First-principles data

- zircon-type LuVO4 in I41/amd, -1% uniaxial strain along [110]: r²SCAN unit-cell parameter a 7.006 Å, c-axis length 6.220 Å, crystal density 6.308 g cm⁻³, nearest-neighbor distance averaged over all atoms 1.794 Å, shortest O–neighbor distance in the first coordination shell 1.705 Å, longest O bond length in the first coordination shell 1.705 Å [measured: LuVO4 (zircon-type, I41/amd): a = 7.024, c = 6.229 Å (single crystal, 296 K, single-crystal X-ray diffraction); unstrained LuVO4 (zircon type, I41/amd): density = 6.23 g/cm³]
- AlLa2LuO6 in R-3, rhombohedral: DD-r²SCANH calculated bandgap 7.09 eV
- Cs2F4V in I4/mmm, tetragonal: SCAN+rVV10 cell volume per atom 18.7 Å3/atom
- CoO2Pd delafossite: HSE06 cell volume per atom 10.2 Å3/atom
- CTi4 in I41/amd, tetragonal: PET-OMAD-S (machine-learned potential) minimum optical phonon frequency ω_min at the Γ point (imaginary modes negative) 67.13 cm⁻¹
- zinc-blende BP in F-43m, -2% uniaxial strain along [110]: GFN1-xTB (tight binding) cell volume per atom 11.8 Å3/atom [measured: unstrained BP (F-43m): volume = 11.68 Å³/atom (diffraction)]
- B2LuO6Sc in R-3, rhombohedral: r²SCAN cell volume per atom 10.7 Å3/atom
- orthorhombic silver aluminate, uniaxial [001] strain of +3%: SCAN0 calculated bandgap 3.38 eV [measured: unstrained AgAlO2 (orthorhombic β, Pna21): band gap = 2.95 eV]
- strontium selenate (SrSeO4) in I41/amd, tetragonal: PBEsol calculated bandgap 3.69 eV
- PbSnTe2 in R3m, rhombohedral: LDA cell volume per atom 32.4 Å3/atom
- Be3SeTe4Zn2 in R3m, rhombohedral, -2.25% strain along [11-20], no Poisson relaxation: SG4 E_strained − E_unstrained 4.215 meV per atom, longitudinal stress in uniaxial tension (+) or compression (−) -2.564 GPa
- TaTiZn4 in P4/mmm, tetragonal: r²SCAN out-of-plane (c-axis) ρλ product 29.99 10⁻¹⁶ Ω m²
- SSeSr2 in P4/mmm, tetragonal, under biaxial strain of -2.25% in the (110) plane: r²SCAN (110) out-of-plane strain 0.701 %
- La2Pb3Pt in Imm2, orthorhombic: LDA (remark: doubtful: it includes the strain energy of another functional's geometry) ΔE_f -0.48 eV/atom
- Ti3TaIn2C2 in P3m1: PET-MAD-S 1.6 (machine-learned potential) arithmetic mean of the Voigt and Reuss shear moduli 86.43 GPa, Young's modulus (Voigt–Reuss–Hill average) 210.5 GPa, elastic stiffness c11 247.3 GPa, elastic stiffness c12 75.23 GPa, elastic stiffness c13 59.42 GPa, elastic stiffness c33 237.7 GPa
- Ir8MnTi in P4/m, tetragonal: PET-OMat-S (machine-learned potential) v_t (polycrystal) 2.919 km/s, θ_D from the mean sound velocity 396.3 K
- GeNi3Si2Ti3 in P-62m, hexagonal: PBEsol elastic stiffness c33 283.1 GPa, elastic stiffness c44 129.1 GPa, Hill-averaged Poisson ratio 0.275, aggregate compressional wave velocity V_P 7.003 km/s, v_t (polycrystal) 3.902 km/s, θ_D from the mean sound velocity 549.4 K
- Ba2C6MgN6O6 in R-3, rhombohedral: MACE-MPA-0 (machine-learned potential) minimum optical phonon frequency ω_min at the Γ point (imaginary modes negative) 64.34 cm⁻¹
- CdS2Se2Zn3 in Amm2, orthorhombic: Stillinger-Weber (force field) K_0 78 GPa
- Ba4ClSbTe2 in I4/mmm, tetragonal: mBEEF directionally averaged hole effective mass (harmonic mean) 0.479 m_e
- GaPS2Se2 in P1: mTASK calculated minimum direct band gap 3.604 eV
- N in C2/c, at 8 GPa: rVV10 minimum optical phonon frequency ω_min at the Γ point (imaginary modes negative) 130.3 cm⁻¹
- GaNi2Y2 in Immm, orthorhombic, under biaxial strain of -1.5% in the (001) plane: LDA calculated bandgap 0.00 eV
- cubic zinc telluride, under biaxial strain of -1.5% in the (001) plane: PET-MAD-S 1.6 (machine-learned potential) average κ_L at 300 K 32.02 W/(m K), lattice thermal conductivity κ_⊥ (normal to c) at 300 K 31.75 W/(m K), κ_ph ∥ c at 300 K 32.58 W/(m K), isotropic average of the lattice thermal conductivity tensor at 300 K in the absence of isotopic disorder 33.80 W/(m K) [measured: unstrained ZnTe (F-43m): thermal conductivity = 18 W/(m K) (300 K, lattice part); unstrained ZnTe (cubic, F-43m): thermal conductivity = 0.18 W/(cm K), or 18 W/(m K) (300 K)]